Calculated properties

TiHfO₄ [Pmc2₁], +1.5% biaxial (100) strain at constant perpendicular cell length | DFT (r2SCAN) | lowest optical phonon at the zone centre (negative if imaginary) 29.42 cm⁻¹ | mean electronic relative permittivity 3.431 | long-wavelength refractive index (mean over directions) 1.852 [measured: TiHfO4 (orthorhombic, Pbcn): refractive index = 2.08 (film, at 550 nm, as deposited, XPS Hf:Ti 0.48:0.52)]
Al₂YLaO₆ [R32], uniaxial [112̄0] strain of +3.6% | vdW-DF-cx (remark: doubtful: the cells may differ in a second way, such as a distortion that only some of them made, so their differences needn't come from the stated change) | computed band gap 4.30 eV
CuCoPtNi [Pmmm], +0.75% biaxial strain in the (100) plane | DFT (LDA) | net moment 0.64 μB per atom
Sc₄GaN₅ [I4/m] | DFT-PBEsol (remark: doubtful) | mean electron mass 0.33 electron masses
Mo₃W₂ [C2/m], uniaxial [100] strain of -0.75% | DFT-PBE | density of states within about 0.2 eV of the Fermi level 0.542 states/eV per atom
SnHg₅Eu₂Ba₃ [P6̄m2] | PBE+U | energy of formation -0.42 eV per atom
Fe3PtB4 [Imm2], on the lattice of Fe3NiB4 | DFT-PBE | density of states within about 0.2 eV of the Fermi level 0.503 states/eV per atom | spin polarisation near the Fermi level -56.40 % | largest spin moment on one atom 1.247 μB
Cd₄S₃Se [Pm] | GLLB-SC | computed smallest direct gap 2.068 eV
SbSBr [Pnma], (010)-plane biaxial strain: +2% | PBE+D3(BJ) | volume 26.9 Å³ per atom [measured: unstrained SbSBr (Pnma): volume = 26.18 Å³/atom (diffraction)]
NbBiCa₂O₆ [Amm2] | DFT-PBEsol | volume 20.9 Å³ per atom
Pd₂CaGe₂ [I4/mmm], +3% biaxial (001) strain at constant perpendicular cell length | DFT-PBEsol | density of states within about 0.2 eV of the Fermi level 0.526 states/eV per atom | energy relative to the unstrained cell 17.34 meV/atom | mean in-plane stress, positive in tension 4.834 GPa
osbornite (TiN), uniaxial [111] strain of -3.6% | SevenNet-0 (machine-learned potential) | volume 9.5 Å³ per atom [measured: unstrained TiN (Fm-3m): volume = 9.51 Å³/atom (diffraction)]
wurtzite CdS [P6₃mc] | PBE+D3(BJ) | computed band gap 1.23 eV [measured: band gap = 2.4 eV (greenockite)]
LaBrCl₂ [Pm], uniaxial [100] strain of +1.5% | DFT-PBE | energy relative to the unstrained cell 0.568 meV/atom | uniaxial stress, positive in tension 0.411 GPa
TiHfPb₂O₆ [Fm3̄m] | PBE+U | computed smallest direct gap 2.562 eV
MoTe4Br [P-1], at 4 GPa | r²SCAN+rVV10 | volume 27.2 Å³ per atom
Li4AgCl5 [R-3m], +2% uniaxial strain along [11-20] | PET-OMAD-S (machine-learned potential) | energy relative to the unstrained cell 0.887 meV/atom | uniaxial stress, positive in tension 0.847 GPa
Au₂GeO₂ [C2/c] | MACE-MPA-0 (machine-learned potential) | energy of formation -0.50 eV per atom
cubic CsPbBr3 [Pm-3m], -0.8% uniaxial strain along [111] | SevenNet-l3i5 (machine-learned potential) | volume 43.4 Å³ per atom [measured: unstrained CsPbBr3 (Pm-3m): volume = 40.45 Å³/atom (diffraction)]
KCo2As2 [I4/mmm] | DFT (r2SCAN) | volume 19.1 Å³ per atom
In₂O₃ [P3₁21], (112̄0)-plane biaxial strain: +0.5% | DFT (r2SCAN) | lattice constant a 5.379 Å | lattice constant c 7.427 Å | density 7.468 g/cm³ | mean distance to the nearest neighbour 2.136 Å | shortest distance from O to its first shell of neighbours 2.120 Å | longest distance from O to its first shell of neighbours 2.262 Å [measured: unstrained In2O3 (bcc, Ia-3): density = 7.18 g/cm³]
Li2Co3TaO8 [R-3m] | DFT-PBEsol | volume 9.5 Å³ per atom
MgSiN₂ [R3m] | PBE+D3(BJ) | shear modulus (Hill average) 82.95 GPa | Young's modulus (Hill average) 212.4 GPa | elastic constant C11 312.1 GPa | elastic constant C12 105.2 GPa | elastic constant C13 62.33 GPa [measured: MgSiN2 (Pna21): shear modulus = 113 GPa (powder), Young's modulus = 281 GPa (ceramic)]
GeC₄Si₃ [P3m1] | DFT-PBE | mean electron mass 0.51 electron masses